We ran r2SCAN on akimotoite (magnesium metasilicate) (+3% biaxial strain in the (0001) plane) and found that its lattice parameter a is 4.872 Å, its c-axis length is 13.37 Å, its mass per unit volume is 3.639 g/cm³, its average nearest-neighbor distance ⟨d<sub>NN</sub>⟩ is 1.842 Å, its smallest first-neighbour distance of magnesium is 2.028 Å and its d<sub>max</sub> from Mg to its first coordination shell is 2.193 Å. In experiments on unstrained MgSiO3 (R-3), a = 4.728, c = 13.558 Å (single crystal, single-crystal X-ray diffraction). In experiments on unstrained MgSiO3 (ilmenite structure, R-3), the density is 3.795 g/cm³ (298 K).
We ran PBEsol on MnFeCo3Ni3 (space group P4mm) and found that its lattice parameter a is 3.483 Å, its c-axis length is 6.959 Å, its mass per unit volume is 9.119 g/cm³, its average nearest-neighbor distance ⟨d<sub>NN</sub>⟩ is 2.446 Å, its smallest first-neighbour distance of cobalt is 2.427 Å and its d<sub>max</sub> from Co to its first coordination shell is 2.469 Å.
We ran r2SCAN on Y<sub>3</sub>Sc<sub>4</sub>N<sub>7</sub> (space group Cm, #8) (-3% biaxial strain in the (001) plane) and found that its lattice parameter a is 14.02 Å, its cell length b is 3.212 Å, its c-axis length is 8.194 Å, its mass per unit volume is 5.255 g/cm³, its average nearest-neighbor distance ⟨d<sub>NN</sub>⟩ is 2.230 Å and its smallest first-neighbour distance of yttrium is 2.242 Å.
We ran PBEsol on Zr<sub>2</sub>VN<sub>3</sub> (space group C2/m, #12) (+2% biaxial strain in the (001) plane) and found that its lattice parameter a is 13.56 Å, its cell length b is 3.214 Å, its c-axis length is 3.207 Å, its mass per unit volume is 6.730 g/cm³, its average nearest-neighbor distance ⟨d<sub>NN</sub>⟩ is 2.131 Å and its smallest first-neighbour distance of nitrogen is 2.110 Å.
When Ge<sub>6</sub>Si<sub>5</sub>C (space group P3m1, #156) is calculated with PBEsol, the lattice parameter a is 3.802 Å, the c-axis length is 18.91 Å, the mass per unit volume is 4.125 g/cm³, the average nearest-neighbor distance ⟨d<sub>NN</sub>⟩ is 2.293 Å, the smallest first-neighbour distance of carbon is 2.011 Å and the d<sub>max</sub> from C to its first coordination shell is 2.265 Å.
We ran r2SCAN on Ti<sub>3</sub>Al<sub>5</sub> (space group Pmmm, #47) (+3% biaxial strain in the (001) plane) and found that its lattice parameter a is 4.018 Å, its cell length b is 4.141 Å, its c-axis length is 7.899 Å, its mass per unit volume is 3.519 g/cm³, its average nearest-neighbor distance ⟨d<sub>NN</sub>⟩ is 2.769 Å and its smallest first-neighbour distance of titanium is 2.741 Å.
We ran PBE on FePtNi<sub>6</sub> (space group Fm-3m, #225) (-2% biaxial strain in the (111) plane) and found that its lattice parameter a is 7.146 Å, its mass per unit volume is 10.99 g/cm³, its average nearest-neighbor distance ⟨d<sub>NN</sub>⟩ is 2.498 Å, its smallest first-neighbour distance of platinum is 2.498 Å, its d<sub>max</sub> from Pt to its first coordination shell is 2.554 Å and its strain perpendicular to the (111) plane is 1.287 %.
We ran PBE on V2TaMoP4 (space group P-6m2) (-3% biaxial strain in the (0001) plane) and found that its lattice parameter a is 3.120 Å, its c-axis length is 26.18 Å, its mass per unit volume is 7.564 g/cm³, its average nearest-neighbor distance ⟨d<sub>NN</sub>⟩ is 2.407 Å, its smallest first-neighbour distance of molybdenum is 2.446 Å and its d<sub>max</sub> from Mo to its first coordination shell is 2.448 Å.